According to PET-MAD-S 1.6 (machine-learned potential), YSc2AlN4 (yttrium scandium aluminum nitride) (I-4m2, no. 119) (remark: without LO-TO splitting) has a top optical phonon of 632 cm⁻¹.

According to Tersoff (force field), wurtzite GaAs ((10-10) in-plane biaxial strain of -2%) (remark: without LO-TO splitting) has a top optical phonon of 361 cm⁻¹. As measured, GaAs (P63mc) has a highest zone-centre phonon of 267 cm⁻¹ (nanostructure, Raman scattering at room temperature).

At the GGA-PBE level, orthorhombic BaI2 (Pnma) (+1.5% biaxial strain in the (001) plane) (remark: without LO-TO splitting) shows a top optical phonon of 98 cm⁻¹.

At the GGA-PBE level, zinc-blende Si0.5Ge0.5 (F-43m, no. 216) ([110]–[001] shear strain: +1.8%) (remark: without LO-TO splitting) shows a top optical phonon of 403 cm⁻¹. In experiments on Si0.5Ge0.5 (diamond-type random alloy, Fd-3m), the highest zone-centre phonon is 490 cm⁻¹ (film, 300 K, Raman scattering).

According to LDA, a two-dimensional (2D) nanosheet of MoSe2 (molybdenum selenide) (both in-plane lattice constants changed by -1%) (remark: without LO-TO splitting) has a top optical phonon of 363 cm⁻¹.

At the PET-OMat-S (machine-learned potential) level, the Co-Rh compound CoRh (Cmcm, no. 63) (remark: not the ground state; without LO-TO splitting) shows a top optical phonon of 289 cm⁻¹.

At the MACE-MPA-0 (machine-learned potential) level, HgSb3 (mercury antimonide) (Pm-3m, no. 221) (remark: without LO-TO splitting) shows a top optical phonon of 52 cm⁻¹.

According to PET-OMAD-S+D3(BJ) (machine-learned potential), ordered Hf0.75Ti0.25S2 (P2/m, no. 10) (remark: without LO-TO splitting) has a top optical phonon of 349 cm⁻¹.

At the SevenNet-0 (machine-learned potential) level, CuPSe2 (R3m) (remark: without LO-TO splitting) shows a top optical phonon of 324 cm⁻¹.

According to MACE-MPA-0 (machine-learned potential), LaScO3 (lanthanum scandium oxide) (P2/m, no. 10) (remark: without LO-TO splitting) has a top optical phonon of 551 cm⁻¹.

At the rigid-ion Morse (force field) level, ordered Sn0.5Ge0.5O2 (I-4m2, no. 119) (+2.4% [001] uniaxial strain) (remark: without LO-TO splitting) shows a top optical phonon of 841 cm⁻¹.

According to PBE+D3(BJ), 3R-MoS2 (remark: without LO-TO splitting) has a top optical phonon of 463 cm⁻¹. Experimentally, MoS2 (P63/mmc) has a highest zone-centre phonon of 470 cm⁻¹ (300 K, infrared reflectivity).

At the SevenNet-l3i5 (machine-learned potential) level, B2NP (P3m1) (remark: doubtful: it relaxed to a cell whose proportions differ from the given one's by over 8%; without LO-TO splitting) shows a top optical phonon of 1040 cm⁻¹.

At the rSCAN level, ordered Nb0.5Ta0.5 (Pm-3m, no. 221) (remark: without LO-TO splitting) shows a top optical phonon of 190 cm⁻¹.

According to PET-OMAD-S (machine-learned potential), CuPt-ordered In0.5Ga0.5P (remark: without LO-TO splitting) has a top optical phonon of 344 cm⁻¹. Experimentally, In0.5Ga0.5P (alloy, F-43m) has a highest zone-centre phonon of 372 cm⁻¹ (infrared transmission).

At the r²SCAN level, Ge3As4 (P6_3/m, no. 176) (remark: without LO-TO splitting) shows a top optical phonon of 279 cm⁻¹.